Computed values

Within r²SCAN, Al8Au2PdZnY4 in Cm, No. 8 (+1.5% uniaxial strain along [001]) is found to have a unit cell dimension a of 8.774 Å, a b-axis length of 13.54 Å, a c-axis lattice parameter of 5.663 Å, a volumetric mass density of 6.134 g cm⁻³, an average nearest-neighbour interatomic distance of 2.716 Å and a shortest Zn nearest-neighbour distance of 2.714 Å.
Experiment gives unstrained Mo2S3 (monoclinic, P21/m) a density of 5.91 g/cm³. Within r²SCAN, Mo2S3 in P21/m, No. 11 (+1% uniaxial strain along [010]) is found to have a unit cell dimension a of 6.131 Å, a b-axis length of 3.238 Å, a c-axis lattice parameter of 8.671 Å, a volumetric mass density of 5.700 g cm⁻³, an average nearest-neighbour interatomic distance of 2.383 Å and a shortest S nearest-neighbour distance of 2.321 Å.
In experiments on unstrained Ag (Fm-3m), the density is 10490 kg/m³ (>99% pure). In experiments on unstrained Ag (P63/mmc), a = 2.886, c = 10 Å (diffraction). Within r²SCAN, 4H-Ag in P63/mmc, No. 194 (-2% uniaxial strain along [11-20]) is found to have a unit cell dimension a of 2.901 Å, a c-axis lattice parameter of 9.598 Å, a volumetric mass density of 10.41 g cm⁻³, an average nearest-neighbour interatomic distance of 2.833 Å, a shortest Ag nearest-neighbour distance of 2.833 Å and a longest Ag–X distance (X = first-shell neighbor) of 2.921 Å.
Ti6C3S2 in C2/m, No. 12 (-2% biaxial strain in the (100) plane) was studied in r²SCAN, where its unit cell dimension a equals 5.547 Å, its b-axis length equals 9.305 Å, its c-axis lattice parameter equals 5.753 Å, its volumetric mass density equals 4.549 g cm⁻³, its average nearest-neighbour interatomic distance equals 2.152 Å and its shortest C nearest-neighbour distance equals 2.093 Å.
Cu2SrGeSb2 in P-3m1, No. 164 was studied in r²SCAN, where its unit cell dimension a equals 4.525 Å, its c-axis lattice parameter equals 7.680 Å, its volumetric mass density equals 6.474 g cm⁻³, its average nearest-neighbour interatomic distance equals 2.819 Å, its shortest Sr nearest-neighbour distance equals 3.341 Å and its longest Sr–X distance (X = first-shell neighbor) equals 3.840 Å.
Within r²SCAN, Sc2Ge2O7 in C2/m, No. 12 (at 9 GPa) is found to have a unit cell dimension a of 6.500 Å, a b-axis length of 8.453 Å, a c-axis lattice parameter of 4.848 Å, a volumetric mass density of 4.418 g cm⁻³ and an average nearest-neighbour interatomic distance of 1.788 Å.
Experimentally, Y3GaO6 (Cmc21) has a = 8.843, b = 11.098, c = 5.398 Å (powder, 295 K, X-ray diffraction, on the paper's own axes). Within HSE, Y3GaO6 in Cmc21 (+1% biaxial strain in the (001) plane) is found to have a unit cell dimension a of 8.919 Å, a b-axis length of 11.20 Å, a c-axis lattice parameter of 5.361 Å, a volumetric mass density of 5.365 g cm⁻³, an average nearest-neighbour interatomic distance of 2.031 Å and a shortest Y nearest-neighbour distance of 2.195 Å.
Within r²SCAN, Pb3S2Te in Immm, No. 71 is found to have a unit cell dimension a of 4.342 Å, a b-axis length of 6.222 Å, a c-axis lattice parameter of 13.06 Å, a volumetric mass density of 7.653 g cm⁻³ and an average nearest-neighbour interatomic distance of 3.000 Å.